crystal	symmetry	case	theory	remark	mean atomic volume [Å^3/atom]	experiment
Zr2PdMn3Al2	P3m1	-	MACE-MPA-0 (machine-learned potential)	-	16.6	-
low-temperature orthorhombic La2NiO4	-	-	DFT (PBEsol)	doubtful: it relaxed to a cell whose proportions differ from the given one's by over 8%	12.9	volume 13.46 Å³/atom (diffraction)
tetragonal tungsten germanide WGe2	No. 139	-	DFT (PBEsol)	-	14.9	-
tetragonal palladium lead phosphide Pd5PbP	No. 123	-	WC	-	15.9	-
cubic hafnium zirconium iridium boride HfZrIr6B	No. 216	-	SevenNet-0 (machine-learned potential)	-	14.9	-
rhombohedral SiSb3	No. 166	-	PET-MAD-S 1.6 (machine-learned potential)	-	28.7	-
Ni3Cu2Ga	Cmmm	+1% uniaxial strain along [001]	MACE-MPA-0 (machine-learned potential)	-	11.7	-
Hg5Cu3	P4/mmm	-	optB88-vdW	-	19.3	-